Task: estimate the DFT (LDA) result for hexagonal Rh₃YSi₂ in P6/mmm.
Answer: DOS near EF (about ±0.2 eV) 0.280 states/eV per atom

Task: estimate the DFT-r2SCAN result for orthorhombic MoW₅Nb in Fmm2 (+1.5% biaxial strain in the (001) plane).
Answer: maximum first-shell W–neighbour separation r_max 3.241 Å and εzz (z normal to the (001) plane) -1.255 %

Q: What does DFT-r2SCAN give for tetragonal Ti₂ZrMoO₈ in P422?
A: The maximum local spin moment is 1.659 μB and the median photon energy of the optical transitions is 6.293 eV.

Q: What does DFT (LDA) give for Hg3Mg5S7Se in P3m1 (-2% biaxial strain in the (0001) plane)?
A: The mh* (harmonic average over directions) is 0.423 m0.

Q: What does PET-OMAD-S (machine-learned potential) give for monoclinic SnPbO₃ in C2/m (at 6 GPa)?
A: The V/N is 14.1 Å³/atom.
Measurements on SnPbO3 (Fd-3m) at ambient pressure find a volume of 15.39 Å³/atom (diffraction).

Q: What does DFT-r2SCAN give for rhombohedral Sc₄YN₅ in R3̄m?
A: The mh* (harmonic average over directions) is 0.388 m0.

Task: estimate the optB88-vdW result for La2Pt3In3 in Amm2.
Answer: E_f -0.70 eV per atom

Task: estimate the DFT-r2SCAN result for Ba3ZrTi2O9 in Pmm2 (at 3 GPa).
Answer: V/N 13.4 Å³/atom

Q: What does DFT-PBEsol give for Mg5Au3 in Cmmm?
A: The V/N is 18.1 Å³/atom.

Task: estimate the SevenNet-l3i5 (machine-learned potential) result for tetragonal K₂GeBr₆ in I4/m (on the lattice of K2GeCl6).
Answer: K0 30 GPa

Q: What does HSE06+D3 give for orthorhombic SnZnO₂ in Imma?
A: The theoretical Eg is 2.11 eV.

Task: estimate the rev-vdW-DF2 result for 2H-WS2 in P63/mmc.
Answer: V/N 18.0 Å³/atom
When WS2 (P63/mmc) is measured, the volume is 17.68 Å³/atom (diffraction).

Q: What does PET-OMat-S (machine-learned potential) give for tetragonal Co₅V₄Sb₅ in I4̄ (+1% biaxial strain in the (100) plane)?
A: The energy difference ΔE with respect to the unstrained lattice is 2.461 meV per atom and the average in-plane stress (tensile positive) is 2.236 GPa.

Task: estimate the DFT-r2SCAN result for monoclinic Sn₃Co₂ in C2/m.
Answer: density ρ 8.354 g/cc, mean nearest-neighbour distance 2.515 Å, unit-cell parameter a 17.36 Å, unit cell dimension b 3.998 Å, cell length c 8.353 Å and cell angle beta (conventional cell) 102.8 °

Task: estimate the DFT-HSE06 result for TiNbGa2As2 in P4mm.
Answer: V/N 16.8 Å³/atom

Task: estimate the DFT (LDA) result for hexagonal VNb₃Se₈ in P6̄m2.
Answer: DOS near EF (about ±0.4 eV) 0.719 states/eV per atom, DOS spin polarization near EF -2.73 % and maximum local spin moment 0.465 μB

Q: What does DFT-HSE06 give for BeHg2ZnTe4 in P-4m2?
A: The theoretical Eg is 1.18 eV.

Task: estimate the DFT-PBEsol result for Pb2ScBiO6 in R-3 (+1.5% uniaxial strain along [0001]).
Answer: energy difference ΔE with respect to the unstrained lattice 1.067 meV per atom and uniaxial stress (+ tensile, − compressive) 1.738 GPa

Task: estimate the MACE-MPA-0 (machine-learned potential) result for Gd6UO12 in R-3.
Answer: G_VRH 53.33 GPa, aggregate Young's modulus Y (VRH) 141.2 GPa, elastic constant C11 208.9 GPa, elastic constant C12 113.9 GPa, elastic constant C13 85.40 GPa and elastic constant C33 214.9 GPa

Task: estimate the OFR2 result for tetragonal Bi₂Fe in I4/mcm (spins up-up-down-down) (remark: doubtful).
Answer: energy referenced to the calculation started from parallel spins 103.9 meV per Fe atom

Task: estimate the DFT-PBEsol result for NiAg2Mn2O6 in R3 (at 6 GPa).
Answer: net spin moment 0.18 μB per atom

Q: What does DFT-PBEsol give for rhombohedral Ga₂Y₂Se in R3̄m (-3% biaxial strain in the (0001) plane)?
A: The DOS near EF (about ±0.2 eV) is 0.235 states/eV per atom, the energy difference ΔE with respect to the unstrained lattice is 22.94 meV per atom and the average in-plane stress (tensile positive) is -5.794 GPa.

Task: estimate the DFT-PBEsol result for rhombohedral SnAu₅ in R32 (-1.5% biaxial strain in the (11-20) plane) (remark: doubtful).
Answer: energy difference ΔE with respect to the unstrained lattice 3.144 meV per atom

Q: What does DFT (LDA) give for tetragonal MnBaAs in P4/nmm (at 4.5 GPa)?
A: The DOS near EF (about ±0.2 eV) is 0.557 states/eV per atom, the DOS spin polarization near EF is -32.10 % and the maximum local spin moment is 1.738 μB.